Simulation summary

PBEsol run on BCo4U in P6/mmm, S on the B site, 16.7% S (remark: doubtful) finished: lattice constant a = 4.816 Å, lattice constant c = 6.921 Å, mean distance from the doped site to its 6 nearest neighbours = 2.108 Å, change in volume per atom = 1.720 %
r2SCAN run on double perovskite IrLa2O6Zn finished: largest spin moment on one atom = 0.533 μB; vs observed: ordered moment 0.87 μB (monoclinic double perovskite, for Ir, 1.8 K, neutron powder diffraction)
B1WC run on silicon(IV) oxide (SiO2) in Ibam, Ag on the Si site (site 1 of 2), 1 in 18 finished: theoretical widest gap near the Fermi level = 4.498 eV, theoretical gap between filled and empty levels = 1.397 eV, net spin moment of the cell = 1 μB, largest spin moment on one atom = 0.180 μB; vs observed: undoped SiO2 (phase not stated): band gap 8.6 eV
PET-MAD-S 1.6 (machine-learned potential) run on MgPt2Y in P4/mmm (remark: doubtful: it relaxed to a cell whose proportions differ from the given one's by over 8%) finished: shear modulus (Hill average) = 35.54 GPa, Young's modulus (Hill average) = 95.68 GPa, elastic constant C11 = 129.7 GPa, elastic constant C12 = 82.15 GPa, elastic constant C13 = 93.39 GPa, elastic constant C33 = 139.4 GPa
r2SCAN run on HfRu2Si2 in I4/mmm finished: density of states within about 0.4 eV of the Fermi level = 0.357 states/eV per atom
r2SCAN run on CdSTe3Zn3 in Pm finished: lattice constant a = 10.18 Å, lattice constant b = 4.269 Å, lattice constant c = 10.20 Å
HISS run on Ge2MnRhSr, slab cut parallel to the (100) plane, about 8 Å thick, with Fe for the outermost Mn finished: magnetic moment = 0.59 μB per atom
HSE06 run on (110)-oriented C2OSc8 surface in C2/m, 5.6 Å film finished: theoretical band gap = 0.00 eV
PET-OMat-S (machine-learned potential) run on (10-10)-oriented InPtTh surface in P-62m, 13.0 Å film finished: surface energy = 1.24 J/m²
r2SCAN run on MoNbP3Ta in P3m1, N on the P site (next to 3 Nb and 3 Ta), 1 in 12 finished: substitution energy = 1.11 eV
r²SCAN+rVV10 run on (110)-oriented Ga4MoRh5 surface in P4/mmm, 8.1 Å film finished: surface energy = 2.04 J/m²
PBEsol run on In3GaN2As2 in Amm2, neutral In vacancy (site 1 of 2), 32-atom cell, from the pure elements finished: formation energy = 2.23 eV
HSE06 run on (0001)-oriented MnN3Sr3 surface in P6_3/m, 7.8 Å film finished: magnetic moment = 0.10 μB per atom
r²SCAN0 run on 1T-platinum disulphide, Fe on the Pt site, 16.7% Fe finished: theoretical widest gap near the Fermi level = 0.750 eV, net spin moment of the cell = 2 μB, largest spin moment on one atom = 1.396 μB; vs observed: undoped PtS2 (P-3m1): band gap 0.95 eV (layer-type structure)
PBEsol run on (110)-oriented Al2BiSb surface in I-42d, 13.3 Å film finished: electron affinity = 4.13 eV
PET-OMat-S (machine-learned potential) run on HgPbSe4Sn2 in P2/m finished: volume = 27.6 Å³ per atom
vdW-DF3-opt2 run on V3RhAu in I4mm, Ag substituting for Rh, 1 in 5 finished: density of states within about 0.4 eV of the Fermi level = 0.897 states/eV per atom
rVV10 run on H2I3 in Fdd2 finished: lattice constant a = 2.961 Å, lattice constant b = 27.11 Å, lattice constant c = 15.93 Å
HISS run on (11-20)-oriented Al2As5BGa2 surface in R3m, 7.8 Å film finished: theoretical smallest direct gap = 2.030 eV
HSE06 run on CsTiTe2 in C2/c finished: lattice constant a = 8.423 Å, lattice constant b = 13.84 Å, lattice constant c = 6.425 Å, density = 4.179 g/cm³, mean distance to the nearest neighbour = 3.001 Å, β of the conventional cell = 112.3 °
DD-r²SCANH run on Mg3MoN4 in C2/m, neutral vacancy on the Mg sublattice (site 2 of 2), 48-atom cell finished: theoretical widest gap near the Fermi level = 2.088 eV, theoretical gap between filled and empty levels = 0.774 eV, net spin moment of the cell = 2 μB, largest spin moment on one atom = 0.522 μB
r2SCAN run on Hg4Se3Te3Zn2 in Pm, As on the Se site (site 1 of 3), 1 in 6 finished: substitution energy = 1.18 eV
r²SCAN+D3(BJ) run on Bi2S2Sb4Te7 in P3m1 finished: lattice constant a = 4.232 Å, lattice constant c = 30.38 Å
mBJ run on FRb3S in Pm-3m finished: theoretical band gap = 4.11 eV
HSE06 run on MgN4Nb2Sc in P2/m, neutral Sc on the Mg site, 32-atom cell, from the pure elements (remark: doubtful: it includes the strain energy of another functional's geometry) finished: formation energy = -2.52 eV
r2SCAN run on (100)-oriented BiGa2O8Sb surface in Cmmm, 9.7 Å film finished: work function = 7.31 eV
LDA run on SrTeF6 in C2/m finished: theoretical smallest direct gap = 4.325 eV
r²SCAN+SOC run on (100)-oriented Au2BaGaMg surface in I-4m2, 4.4 Å film (remark: doubtful: it includes the strain energy of another functional's geometry) finished: surface energy = 0.78 J/m²
r2SCAN run on Br6PbTh in P-31c (remark: doubtful) finished: electron effective mass = 1.46 electron masses
SevenNet-0 (machine-learned potential) run on Mn2NbV in P4/mmm finished: elastic constant C44 = 3.44 GPa, Poisson's ratio (Hill average) = 0.455, longitudinal speed of sound in a polycrystal = 5.427 km/s, transverse speed of sound in a polycrystal = 1.556 km/s, elastic Debye temperature = 225.1 K
HSE06 run on CoCrNiPt in Pmmm finished: magnetic moment = 1.81 μB per atom
HSE06 run on AgEuFSe, slab cut parallel to the (101) plane, about 11 Å thick, with S for the outermost Se finished: ionization energy = 4.67 eV